Calculated properties

NaLiZnS2 [P3m1] (+1.5% biaxial strain in the (0001) plane) was studied in HSE12, where its CBM effective mass equals 0.23 m0. Within WC, orthorhombic RuNiCu [Imm2] (at 7.5 GPa) is found to have an average DOS within approximately ±0.2 eV of the Fermi level of 1.457 states/eV per atom and a mean Fermi speed of 2.109 10⁵ m/s. PbTaNbO6 [P1] was studied in sX-LDA, where its theoretical energy gap equals 3.7 eV. Within r2SCAN meta-GGA, orthorhombic Ga$_3$AlPAs$_3$ [Pmm2] (+1.5% uniaxial strain along [100]) is found to have an average volume per atom of 22 Å^3/atom. monoclinic In$_2$Ti$_2$O$_7$ [C2/m] (+2% biaxial strain in the (001) plane, other dimensions held) was studied in BLYP, where its theoretical lowest direct bandgap equals 3.017 eV. HOF [P212121] was studied in r²SCAN+D3(BJ), where its average volume per atom equals 9 Å^3/atom. hexagonal gallium telluride [P6$_3$/mmc] (at 6 GPa) was studied in r²SCAN+D3(BJ), where its lattice constant a equals 3.922 Å, its lattice parameter c equals 15.79 Å, its density equals 6.231 g/cm^3, its avg. NN distance r$_{NN}$ equals 2.480 Å, its d$_{min}$(Te–first shell) equals 2.600 Å and its first-shell Te bond distance (max.) equals 2.600 Å. In the lab, GaTe (GaS type, P63/mmc) at ambient pressure shows a = 4.06, c = 16.96 Å. In the lab, GaTe (monoclinic, C2/m) at ambient pressure shows a density of 5.44 g/cm³. Within MACE-MPA-0+D3(BJ) (machine-learned potential), orthorhombic potassium aluminate (+1.6% biaxial strain in the (001) plane) is found to have an average volume per atom of 15 Å^3/atom. When unstrained KAlO2 (Pbca) is measured, the volume is 14.35 Å³/atom (300 K, diffraction). monoclinic Ga$_2$Al$_3$AsSb$_4$ [Cm] (-1% uniaxial strain along [010]) was studied in sX-LDA, where its theoretical energy gap equals 0.8 eV. Within HSE06 hybrid DFT, PbGe4O9 [C2] is found to have a Debye temperature Θ$_D$ from the average sound velocity of 417.8 K. tetragonal FePd$_2$Cu [I4/mmm] (spins 90° spiral) was studied in r2SCAN meta-GGA, where its largest atomic spin magnetic moment equals 3.474 μB and its total energy with respect to the ferromagnetically initialised state equals 96.77 meV per Fe atom. full-Heusler FeCo$_2$Ga (at 6 GPa) was studied in r2SCAN meta-GGA, where its lattice constant a equals 5.618 Å, its density equals 9.118 g/cm^3 and its avg. NN distance r$_{NN}$ equals 2.433 Å. When FeCo2Ga (Fm-3m) at ambient pressure is measured, a = 5.741 Å (polycrystal, 295 K, powder X-ray diffraction).